DFT results

EuAlF<sub>5</sub> (C2/c, No. 15) by r2SCAN meta-GGA (remark: the magnetic order is undecided) → maximum local magnetic moment 6.74 μB, magnetic polarization J 0.80 T, energy of the lowest non-ferromagnetic order relative to the ferromagnetic state 0.0 meV per magnetic atom
NaSnAs (P6<sub>3</sub>mc, No. 186) by HSEsol → net magnetization 0.0 μ_B/atom
RbMn<sub>3</sub>CrO<sub>8</sub> (P2/m, No. 10) by r²SCAN+rVV10 → theoretical bandgap 1.2 eV
delta-GaSe (P63mc) by HSE06 hybrid DFT → theoretical bandgap 1.9 eV [lab value: GaSe (P63mc): band gap 2.3 eV (film, 3 layers, 77 K, scanning tunnelling spectroscopy)]
NaTlBr<sub>2</sub> (I4<sub>1</sub>/amd, No. 141) by r²SCAN+rVV10 → atomic volume 32 Å³/atom
Lu<sub>2</sub>O<sub>2</sub>S (lutetium oxysulfide) (P-3m1, No. 164) by DD-RSH-CAM with spin-orbit coupling → theoretical DD-RSH-CAM minimum direct gap minus fundamental gap 0.07 eV
CsYZnF₆ (Imma, no. 74) by DFT (PBE) → atomic volume 19 Å³/atom
LiEuSb (Pnma, No. 62) by r2SCAN meta-GGA → bulk modulus B 37 GPa
FeCoP (P4/nmm, No. 129) by r2SCAN meta-GGA → D<sub>calc</sub> 7.20 g/cc, cohesive energy 4.64 eV/atom, DOS(E<sub>F</sub>) 0.374 per eV per atom
CaGeN2 (R-3m) by r2SCAN meta-GGA → D<sub>calc</sub> 5.21 g/cc, energy above the lowest-energy combination of other phases 309 meV atom⁻¹, cohesive energy 4.38 eV/atom
Rb<sub>4</sub>MgI<sub>6</sub> (Im-3m, No. 229) by r²SCAN+rVV10 → heat of formation -1.5 eV/atom
Cs3LaCl6 (R-3c) by HSE06 hybrid DFT → net magnetization 0.0 μ_B/atom
BiBr<sub>3</sub> (bismuth bromide) (C2/m, No. 12) by DFT (PBE) → atomic volume 44 Å³/atom [lab value: BiBr3 (P21/c): volume 33.01 Å³/atom (diffraction)]
YbAgAs (P-62m, No. 189) by r2SCAN meta-GGA → elastic shear modulus 40 GPa, Young's modulus 101 GPa
Sr<sub>3</sub>Mn<sub>4</sub>Ni<sub>2</sub>P<sub>6</sub> (I4/mmm, No. 139) by r2SCAN meta-GGA → atomic volume 19 Å³/atom
Zr<sub>5</sub>AlSb<sub>3</sub> (P6<sub>3</sub>/mcm, No. 193) by r2SCAN meta-GGA → D<sub>calc</sub> 7.37 g/cc, energy above the lowest-energy combination of other phases -17 meV atom⁻¹, cohesive energy 5.21 eV/atom, DOS(E<sub>F</sub>) 0.46 per eV per atom
BaZnO<sub>2</sub> (barium zincate) (I-42d, No. 122), without spin polarization by r²SCAN+U → atomic volume 16 Å³/atom [lab value: BaZnO2 (P3121): volume 16.84 Å³/atom (diffraction)]
Lu<sub>2</sub>NpSc<sub>2</sub>Pt<sub>5</sub> (Cmcm, No. 63) by DFT (PBEsol) → net magnetization 0.0 μ_B/atom
Na<sub>2</sub>SnTeO<sub>6</sub> (P2<sub>1</sub>/c, No. 14) by r2SCAN meta-GGA → heat of formation -1.6 eV/atom
KAuO<sub>2</sub> (potassium aurate) (Pmmm, No. 47) by r²SCAN+rVV10 → bulk modulus B 63 GPa
CdCo<sub>3</sub>S<sub>4</sub> (P-43m, No. 215) by r2SCAN meta-GGA → heat of formation -0.5 eV/atom
Na<sub>2</sub>RuTaO<sub>6</sub> (P2<sub>1</sub>/c, No. 14) by HSE06 hybrid DFT → atomic volume 11 Å³/atom
Cs<sub>3</sub>YF<sub>6</sub> (P-1, No. 2) by r2SCAN meta-GGA → net magnetization 0.0 μ_B/atom
K<sub>2</sub>VAsO<sub>5</sub> (Pm, No. 6), start: HSE06 by derived from G₀W₀@HSE06 → ΔE<sub>g</sub> (G₀W₀ − HSE06) 1.65 eV
Bi<sub>3</sub>O<sub>3</sub>(OH)F<sub>2</sub> (P1, No. 1) by r2SCAN meta-GGA → theoretical bandgap 3.6 eV
1T-zirconium diselenide by r²SCAN+rVV10 → atomic volume 26 Å³/atom
Li<sub>3</sub>CaF<sub>5</sub> (Cmcm, No. 63) by HSE06 hybrid DFT → theoretical bandgap 9.4 eV
Na<sub>6</sub>TaNbSe<sub>8</sub> (P-4, No. 81) by HSE06 hybrid DFT → theoretical minimum direct band gap 2.27 eV, D<sub>calc</sub> 4.09 g/cc, energy above the lowest-energy combination of other phases 2 meV atom⁻¹
Na2BaVS4 (P-421c) by r2SCAN meta-GGA → net magnetization 0.0 μ_B/atom
Tl2Hg3Se4 (Pnma) by r²SCAN+rVV10 → elastic shear modulus 12 GPa, Young's modulus 32 GPa
Na<sub>2</sub>NbF<sub>6</sub> (P4<sub>2</sub>/mnm, No. 136) by DFT (PBE) → heat of formation -3.0 eV/atom
TlSrPbTaO<sub>6</sub> (R3, No. 146) by r2SCAN meta-GGA → energy above the lowest-energy combination of other phases 48 meV atom⁻¹